Sc2AuSi3 in P-6m2 by DFT (PBEsol) => D(E) averaged from about 0.2 eV below to about 0.2 eV above E<sub>F</sub> 0.404 states/eV per atom
EuCu2Al in R-3m by r2SCAN meta-GGA => total magnetic moment per atom 1.81 μB per atom
Ba<sub>5</sub>Sb<sub>2</sub>OSe in P4/mmm, on the lattice of Ba5Bi2OSe by DFT (PBEsol) => calculated minimum vertical band gap 0.517 eV
Pb<sub>2</sub>RuTaO<sub>6</sub> in P4/mmm, -2% biaxial strain in the (110) plane by AM05 => total magnetic moment per atom 0.06 μB per atom
Zr<sub>2</sub>CoZn in P4/mmm by PET-OMat-S (machine-learned potential) (remark: not the ground state) => frequency of the lowest Γ-point optical mode (negative values denote imaginary frequencies) 97.09 1/cm
Li5MnPt6 in Immm by DFT (PBEsol) (remark: not the ground state) => frequency of the lowest Γ-point optical mode (negative values denote imaginary frequencies) 61.72 1/cm
Zr8Cu2AsP in P4/m, at 20 GPa by r2SCAN meta-GGA => average volume per atom 16.9 Å³/atom
potassium aluminum tetrafluoride in P4/mbm by DFT (PBEsol) => mass density 2.998 g cm⁻³, average nearest-neighbor distance ⟨d<sub>NN</sub>⟩ 1.972 Å, a-axis lattice constant 5.044 Å, unit cell dimension c 6.184 Å, avg. NN distance at the K site (8 neighbors) 2.844 Å [lab value: a = 5.043, c = 6.164 Å (diffraction)]
Co<sub>4</sub>CuAl<sub>5</sub> in R-3m, +3% biaxial strain in the (0001) plane by r2SCAN meta-GGA => average volume per atom 12.1 Å³/atom
vanadium sesquisulfide in R-3c by mBEEF => average volume per atom 15.6 Å³/atom
Mn4Si7 in P-4c2, -0.8% uniaxial strain along [001] by AM05 => directionally averaged hole effective mass (harmonic mean) 1.832 mₑ
W<sub>2</sub>Mo<sub>2</sub>Se<sub>3</sub>Te<sub>5</sub> in Cm, at 8 GPa by HSE06 hybrid DFT => calculated minimum vertical band gap 1.331 eV
mercury(I) bromide in I4/mmm by r²SCAN+D3(BJ) => directionally averaged hole effective mass (harmonic mean) 0.763 mₑ
BaAs in P63/mmc by optPBE-vdW => formation energy per atom -1.06 eV atom⁻¹
AgCo<sub>2</sub>Sn<sub>4</sub> in R-3m by DFT (PBEsol) => formation energy per atom -0.09 eV atom⁻¹
Co<sub>3</sub>AgCu<sub>4</sub> in Cm by EAM (force field) => bulk modulus B 130 GPa
Ba<sub>2</sub>CN<sub>2</sub>H<sub>2</sub> in P-3m1 by DFT (PBEsol) => bulk modulus B 42 GPa
Zr4GaB in P4/mcc, on the lattice of Ta4GaB by DFT-LDA => calculated band gap E<sub>g</sub> 0.00 eV
D023 Pd<sub>3</sub>In, +1% uniaxial strain along [001] by PET-OMat-S (machine-learned potential) => average volume per atom 16.5 Å³/atom
Nb3FeCu in Fmmm, -0.75% biaxial strain in the (001) plane by PET-MAD-S 1.6 (machine-learned potential) => E<sub>strained</sub> − E<sub>unstrained</sub> 1.236 meV/atom, direction-averaged in-plane stress σ<sub>ip</sub> (positive for tension) -1.607 GPa
Ag4Cd2SSeSi2Te6 in #1 by DFT (PBEsol) => formation energy per atom -0.17 eV atom⁻¹
Cd<sub>2</sub>Hg<sub>2</sub>SSe<sub>2</sub>Te in Amm2 by PET-OMat-S (machine-learned potential) (remark: without LO-TO splitting) => ω<sub>max</sub>(Γ) 236 1/cm
VNi<sub>5</sub>Cu<sub>2</sub> in I4/mmm by OFR2 => D(E) averaged from about 0.2 eV below to about 0.2 eV above E<sub>F</sub> 0.735 states/eV per atom
K2AgCl in Cmcm by r2SCAN meta-GGA => average volume per atom 33.9 Å³/atom
C<sub>8</sub>H<sub>8</sub>N<sub>2</sub>Se<sub>2</sub> in C2/c, at 3 GPa by HSE06+D3 => electron effective mass 0.81 mₑ
AlGa3S4Br4 in Cm by HSE06+D3 => calculated minimum vertical band gap 3.582 eV
La3Ni4Ga2 in C2/m, -0.8% biaxial strain in the (100) plane by r2SCAN meta-GGA => a-axis lattice constant 10.37 Å, lattice parameter b 4.184 Å, unit cell dimension c 8.144 Å, mass density 7.506 g cm⁻³, average nearest-neighbor distance ⟨d<sub>NN</sub>⟩ 2.585 Å, d<sub>min</sub>(Ni–first shell) 2.420 Å
CaBi<sub>2</sub>NbO<sub>6</sub> in R3 by vdW-DF2 => D(E) averaged from about 0.2 eV below to about 0.2 eV above E<sub>F</sub> 0.232 states/eV per atom
C<sub>8</sub>H<sub>12</sub> in C2/c, at 6 GPa by rVV10 => calculated minimum vertical band gap 5.801 eV
Sc<sub>2</sub>H<sub>2</sub>FBr<sub>3</sub> in P3m1 by MN12-SX => calculated minimum vertical band gap 4.257 eV
Li<sub>2</sub>PbGeS<sub>3</sub>Se in Cmc2<sub>1</sub>, Cm order with 39% unlike pairs by rSCAN (remark: doubtful: it includes the strain energy of another functional's geometry) => energy measured from that of the Cm ordering with an unlike-pair fraction of 50% 1.191 meV/atom
Cd5Mg2Se7 in R3m by r2SCAN meta-GGA => mass density 4.908 g cm⁻³, average nearest-neighbor distance ⟨d<sub>NN</sub>⟩ 2.619 Å, a-axis lattice constant 4.302 Å, unit cell dimension c 73.68 Å, avg. NN distance at the Mg site (4 neighbors) 2.591 Å